First-principles data

(010) Al<sub>2</sub>As<sub>2</sub>BGaSb<sub>2</sub> surface (#8), thickness t = 8.0 Å by PBEsol => ionization energy 5.11 eV
(010) CdSb surface (#61), thickness t = 8.3 Å by LDA => ionization energy 4.66 eV
Bi<sub>4</sub>S<sub>9</sub>Sb<sub>2</sub>, isolated sheet by HSE06@PBE => ionization energy 6.25 eV
ordered GaTe<sub>0.5</sub>Se<sub>0.5</sub> (#160), isolated sheet, 1 layer thick by HSE06@PBE (remark: doubtful) => ionization energy 5.44 eV
(010) Au<sub>2</sub>BaO<sub>4</sub>Pb surface (#12), thickness t = 3.8 Å by r2SCAN => ionization energy 5.63 eV
(100) ordered Sn<sub>0.5</sub>Ge<sub>0.5</sub>O<sub>2</sub> surface (#65), thickness t = 12.9 Å by HSE06@PBE => ionization energy 9.33 eV
BiSbSeTe<sub>2</sub> (#12), isolated sheet, 2 layers thick by PBE+D3 => ionization energy 4.81 eV
(11-20) N<sub>2</sub>SiZn surface (#156), thickness t = 7.7 Å by PBE0@PBE => ionization energy 6.60 eV
(11-20) ferroelectric LiNbO<sub>3</sub> surface (#161), thickness t = 10.3 Å by HSE06 => ionization energy 8.00 eV
Ge5Si (Imm2), (010) surface, 18.0 Å film, hydrogen-capped by PBEsol => ionization energy 4.29 eV
(11-20) LaO<sub>6</sub>Y<sub>3</sub> surface (#156), thickness t = 3.7 Å by r²SCAN+rVV10 => ionization energy 4.66 eV
InGaSe2 (P3m1), sheet, 3 layers by LDA (remark: doubtful) => ionization energy 5.44 eV
Na<sub>2</sub>Se, film, in (110) orientation,, approx. thickness 10 Å, Li instead of the outermost Na by HSE06@PBE => ionization energy 5.91 eV
Lu<sub>2</sub>O<sub>3</sub>, film, in (0001) orientation,, approx. thickness 12 Å, S instead of the outermost O by WC => ionization energy 7.22 eV
HgO<sub>4</sub>S, substitutional Al on the Hg site (AlHg) in a sheet, 1 in every 4 substituted by PBE (remark: doubtful) => ionization energy 6.60 eV
zinc-blende InSb (F-43m), (110) surface, 4.6 Å film by MS2 => ionization energy 4.90 eV [lab value: ionisation energy = 4.84 eV (single crystal, (110) face, 1x1 surface)]
(100) CN<sub>4</sub>Si<sub>2</sub> surface (#41), thickness t = 11.1 Å by HSE06@PBE => ionization energy 7.45 eV
(100) ordered InP<sub>0.4</sub>Sb<sub>0.6</sub> surface (#44), thickness t = 6.6 Å by PBEsol => ionization energy 4.84 eV
rhombohedral S<sub>2</sub>W, isolated sheet, 2 layers thick by PBE (remark: doubtful) => ionization energy 5.20 eV [lab value: S2W (R3m): ionisation energy = 5.74 eV (film, 1 layer)]
ordered Sn<sub>0.75</sub>Si<sub>0.25</sub>S<sub>2</sub> (#12), isolated sheet, 1 layer thick by HSE06@PBE => ionization energy 7.15 eV
SeTeW, isolated sheet by PBEsol => ionization energy 4.85 eV
galena (PbS) (Fm-3m), (110) surface, 12.5 Å film by LDA => ionization energy 4.65 eV [lab value: PbS (Fm-3m): ionisation energy = 5 eV (photoemission threshold)]
ordered InSe<sub>0.5</sub>S<sub>0.5</sub>, substitutional Sb on the Se site (SbSe) in a sheet, 1 in every 8 substituted by optB86b-vdW (remark: doubtful) => ionization energy 5.86 eV
(001) rock-salt BrCs surface (#225), thickness t = 3.6 Å by HSE06 => ionization energy 6.25 eV [lab value: BrCs (Pm-3m): ionisation energy = 7.29 eV (photoelectric threshold)]
ilmenite-type MgGeO3 (R-3), (0001) surface, 9.3 Å film by LDA => ionization energy 6.21 eV
(001) ordered Ge<sub>0.25</sub>Si<sub>0.75</sub> surface (#12), slab thickness 20.0 Å, H-passivated by HSE06@PBE => ionization energy 4.93 eV
(110) 3C-CSi surface, slab thickness 7.7 Å, H-passivated by WC => ionization energy 5.08 eV
BaSnF4 (P4/nmm), sheet, 1 layer by PBE+D3(BJ) => ionization energy 5.56 eV
(110) zinc-blende Sn<sub>0.5</sub>Ge<sub>0.5</sub> surface, slab thickness 4.3 Å, H-passivated by PBE+D3(BJ) => ionization energy 4.87 eV
(100) ordered AlP<sub>0.5</sub>As<sub>0.5</sub> surface (#115), thickness t = 17.9 Å by PBE+D3 => ionization energy 5.44 eV
Sb<sub>2</sub>Se<sub>3</sub> (#62), isolated sheet, 1 layer thick by HSE06@PBE => ionization energy 5.48 eV [lab value: Sb2Se3 (orthorhombic, Pbnm setting, Pnma): ionisation energy = 5.13 eV ((100) face, XPS valence band edge and secondary electron cut-off)]
(11-20) AlAs<sub>3</sub>Ga<sub>2</sub> surface (#156), thickness t = 10.1 Å by PBEsol => ionization energy 5.09 eV